Task: estimate the HSE06@PBE result for rhombohedral cesium germanium iodide (No. 160).
Answer: calculated direct band gap 1.296 eV
Measurements on it find a band gap of 1.51 eV (20 K, band-edge photoluminescence peak).

Task: estimate the PBE+D2 result for rhombohedral CuNbO<sub>3</sub> (No. 167).
Answer: calculated direct band gap 0.374 eV
When CuNbO3 (C2/m) is measured, the smallest direct gap is 2.09 eV (powder, diffuse reflectance).

Q: What does HSE06@PBE give for trigonal LuInGa<sub>2</sub>O<sub>6</sub> (No. 164) (-1% biaxial strain in the (0001) plane)?
A: The calculated direct band gap is 4.062 eV.

Q: What does PBE0 give for triclinic Li<sub>2</sub>Ga<sub>2</sub>SiGe<sub>3</sub>O<sub>12</sub> (No. 1)?
A: The calculated direct band gap is 5.762 eV.

Task: estimate the GW (G0W0@PBEsol) result for wurtzite aluminum antimonide (-0.5% biaxial strain in the (11-20) plane).
Answer: calculated direct band gap 1.465 eV
In the lab, unstrained AlSb (zincblende, F-43m) shows a smallest direct gap of 2.22 eV.

Task: estimate the revPBE result for tetragonal RuIn<sub>3</sub> (No. 136) (+3% uniaxial strain along [001]).
Answer: calculated direct band gap 0.638 eV

Q: What does WC give for monoclinic In<sub>2</sub>GaAlP<sub>4</sub> (No. 8) (on the lattice of In2GaAlAs4)?
A: The calculated direct band gap is 0.591 eV.

Task: estimate the HSE06 result for rhombohedral LaLu<sub>2</sub>SbO<sub>6</sub> (No. 155).
Answer: calculated direct band gap 1.832 eV

Task: estimate the GLLB-SC result for monoclinic SnGeSSe (No. 6).
Answer: calculated direct band gap 1.464 eV

Q: What does HSE06 give for rutile titanium dioxide (No. 136)?
A: The calculated direct band gap is 3.243 eV.
Measurements on TiO2 (P42/mnm) find a smallest direct gap of 3.2 eV (rutile).

Q: What does LDA give for an isolated sheet of tin selenide?
A: The calculated direct band gap is 1.143 eV.

Q: What does r2SCAN give for rutile GeO2 (P42/mnm)?
A: The calculated direct band gap is 1.885 eV.
Measurements on it find a band gap of 4.6 eV (rutile).

Task: estimate the HSE06@PBE result for tetragonal Pb<sub>2</sub>HfSnO<sub>6</sub> (No. 123).
Answer: calculated direct band gap 3.624 eV

Q: What does PBE give for trigonal ordered AlSe<sub>0.75</sub>S<sub>0.25</sub> (No. 156)?
A: The calculated direct band gap is 2.225 eV.

Task: estimate the PBEsol result for ilmenite zinc metastannate (+1% biaxial strain in the (0001) plane).
Answer: calculated direct band gap 1.386 eV
Experimentally, unstrained ZnSnO3 (R-3) has an optical gap of 3.7 eV (at an unstated temperature, by optical absorption).

Task: estimate the GFN1-xTB (tight binding) result for 4H-silicon carbide (No. 186) (started as P63mc (form 2)).
Answer: calculated direct band gap 3.118 eV
In experiments on SiC (3C, F-43m), the smallest direct gap is 6.0 eV (298 K).

Task: estimate the WC result for trigonal NaLi<sub>2</sub>H<sub>3</sub> (No. 164) (+2% uniaxial strain along [11-20]).
Answer: calculated direct band gap 3.658 eV

Q: What does GFN1-xTB (tight binding) give for monoclinic SnGeSi<sub>10</sub> (No. 8) (+1.5% shear strain between [001] and [010])?
A: The calculated direct band gap is 0.485 eV.

Task: estimate the LDA result for Cd2AlIn3O8 (R-3m) (+1.2% biaxial strain in the (0001) plane).
Answer: calculated direct band gap 0.812 eV

Task: estimate the r2SCAN result for orthorhombic GeSi<sub>2</sub>O<sub>6</sub> (No. 21) (at 8 GPa).
Answer: calculated direct band gap 5.482 eV

Task: estimate the GW (G0W0@PBE) result for rhombohedral strontium hafnate (No. 160).
Answer: calculated direct band gap 5.846 eV
As measured, SrHfO3 (Pnma) has a band gap of 6.1 eV (film, spectroscopic ellipsometry).

Q: What does PBE give for monoclinic Zn<sub>6</sub>S<sub>5</sub>Te (No. 8)?
A: The calculated direct band gap is 0.754 eV.

Task: estimate the HSE06@PBE result for GeSi3O8 (Pmmm) (at 15 GPa).
Answer: calculated direct band gap 6.726 eV

Task: estimate the revPBE result for wurtzite Si<sub>0.5</sub>Ge<sub>0.5</sub>.
Answer: calculated direct band gap 0.373 eV

Q: What does r2SCAN give for Sn2Ge2SSe3 (Pm) (-1% biaxial strain in the (001) plane)?
A: The calculated direct band gap is 0.942 eV.

Task: estimate the HSE06@PBE result for B1 sodium iodide (+2.4% biaxial strain in the (110) plane, other dimensions held).
Answer: calculated direct band gap 4.455 eV
In the lab, unstrained NaI (Fm-3m) shows an optical gap of 5.6 eV (lowest absorption peak).

Task: estimate the GLLB-SC result for an isolated sheet of ordered MoSe<sub>0.5</sub>S<sub>1.5</sub> (+2.4% uniaxial strain along a shortest lattice vector, other dimensions held).
Answer: calculated direct band gap 2.183 eV

Q: What does SCAN give for SrCaTi2O6 (I-42m) (at 4 GPa)?
A: The calculated direct band gap is 2.770 eV.

Q: What does HSE06@PBE give for MgGeO2 (Cm)?
A: The calculated direct band gap is 2.799 eV.

Task: estimate the HSE06 result for hexagonal LiBaAs (No. 187) (+2.4% biaxial strain in the (0001) plane).
Answer: calculated direct band gap 1.205 eV

Q: What does rev-vdW-DF2 give for monoclinic ordered Mo<sub>0.5</sub>W<sub>0.5</sub>Te<sub>2</sub> (No. 12) (+3.6% uniaxial strain along [010], other dimensions held)?
A: The calculated direct band gap is 0.887 eV.

Q: What does HSE06 give for cubic strontium titanate (-1% biaxial strain in the (111) plane)?
A: The calculated direct band gap is 3.526 eV.
In experiments on unstrained SrTiO3 (perovskite, Pm-3m), the smallest direct gap is 3.75 eV (ellipsometry).